DFT (r2SCAN) predicts that Ga₂AlAs₂Sb (Imm2, no. 44) (uniaxially strained by -1.5% along [100]) has a lattice parameter a of 4.066 Å, a lattice parameter b of 4.133 Å, a cell length c of 17.60 Å, a density of 4.920 g/cc, an average nearest-neighbor distance ⟨dNN⟩ of 2.492 Å and a smallest first-neighbour distance of gallium of 2.468 Å.
PET-OMAD-S (machine-learned potential) gives CdGeN₂ (cadmium germanium nitride) (R3m, no. 160) ((0001) biaxial strain, ε = +2%) an average volume per atom of 14 Å³/atom.
vdW-DF-C09 gives Sn7MgO8 (R3m) a me* of 0.89 m0.
DFT (PBEsol) predicts that grattarolaite (Fe₃PO₇) ((0001) biaxial strain, ε = -0.75%) (remark: not the ground state) has a maximum site-projected spin moment of 3.694 Bohr magnetons, a strain energy of 0.650 meV atom⁻¹ and an average in-plane normal stress (+ tensile, − compressive) of -1.147 GPa. As measured, unstrained Fe3PO7 (rhombohedral, non-centrosymmetric, R3m) has an ordered moment of 4.3 μB (powder, for Fe).
LAK gives Hf₂Au₃Ga₃ (Amm2, no. 38) (remark: doubtful: it includes the strain energy of another functional's geometry) a ΔEf of -0.3 eV per atom.
rVV10 predicts that ordered In₀.₅Al₀.₅P (P4̄m2, no. 115) ((001) biaxial strain, ε = +2%) has an average volume per atom of 24 Å³/atom.
hybrid DFT (HSE06) predicts that ScGa2In3N6 (Cm) has a calculated VBM–CBM gap of 1.9 eV.
DFT (r2SCAN) predicts that Ta3SiC4 (P-43m) has a density of states within about 0.2 eV of the Fermi energy of 0.493 states/eV per atom.
DFT (PBEsol) predicts that HfV2TiO8 (Cmm2) has a density of states within about 0.4 eV of the Fermi energy of 0.372 states/eV per atom, a near-EF spin polarization of 89.03 % and a maximum site-projected spin moment of 1.000 Bohr magnetons.
DFT (PBE) gives NiCoSi₂ (P4/mmm, no. 123) a ΔEf of -0.3 eV per atom.
MACE-MPA-0 (machine-learned potential) predicts that In4P3Cl3 (Cm) has a lowest zone-centre optic mode frequency (negative when imaginary) of 14.70 cm-1.
WC gives Re3B (Cmcm) (at 8 GPa) an average volume per atom of 12 Å³/atom. Experiment gives Re3B (Cmcm) at ambient pressure a volume of 12.21 Å³/atom (diffraction).
hybrid DFT (HSE06) predicts that ordered MgGe₀.₅Sn₀.₅O₃ (Cc, no. 9) has a calculated minimum vertical band gap of 3.992 eV.
DFT (LDA) gives ordered Ba₀.₅Ca₀.₅FCl (P4mm, no. 99) (uniaxially strained by +0.8% along [001]) a lowest zone-centre optic mode frequency (negative when imaginary) of 105.7 cm-1, a mean high-frequency relative permittivity of 3.227, a mean long-wavelength refractive index of 1.796 and a refractive index difference ne − no of -0.022.
GFN1-xTB (tight binding) predicts that PtNi₇Si₈ (Cm, no. 8) (uniaxially strained by -1.5% along [010]) (remark: doubtful: it relaxed to a cell whose proportions differ from the given one's by over 8%) has a strain energy of 0.320 meV atom⁻¹ and an axial stress under uniaxial loading (tensile positive) of -0.807 GPa.
PET-OMAD-S (machine-learned potential) predicts that TaInS₂ (P6̄m2, no. 187) (uniaxially strained by +1.5% along [11̄00]) has an average volume per atom of 20 Å³/atom.
DFT (PBE) gives Ga4PAsSb2 (P1) (P1 order with 58% unlike pairs) a calculated VBM–CBM gap of 0.0 eV.
DFT (PBE) gives Hf₂S (dihafnium sulfide) (P6₃/mmc, no. 194) (under biaxial strain of -2.4% in the (0001) plane, other dimensions fixed) an average nearest-neighbor distance ⟨dNN⟩ of 2.602 Å, a smallest first-neighbour distance of sulfur of 2.602 Å and a distance from S to its farthest first-shell neighbor of 2.602 Å.
DFT (r2SCAN) predicts that ordered WGe₀.₅Si₁.₅ (Cmmm, no. 65) (uniaxially strained by -3% along [100]) has an average volume per atom of 14 Å³/atom.
r2SCAN+rVV10 gives NaLaW₂O₈ (sodium lanthanum double tungstate) (I4̄, no. 82) (uniaxially strained by +1% along [001]) a me* of 1.78 m0.
MACE-MPA-0+D3(BJ) (machine-learned potential) gives NaBiHfTiO₆ (F4̄3m, no. 216) an average volume per atom of 13 Å³/atom.
hybrid DFT (HSE06) gives monoclinic triiron tetraselenide (C2/m, no. 12) (ferromagnetically ordered) a maximum site-projected spin moment of 3.146 Bohr magnetons. In experiments on Fe3Se4 (C2/m), the ordered moment is 2.89 μB (for Fe, on one of the two iron sites, at 4.2 K, by neutron diffraction).
DFT (PBE) predicts that Pb2Al (I4/mmm) (remark: doubtful) has an average band velocity magnitude at EF of 9.017 10⁵ m/s.
DFT (PBEsol) gives BaFe₂P₂Cl₂ (C2/m, no. 12) a net magnetic moment μ of 0.4 μB/atom.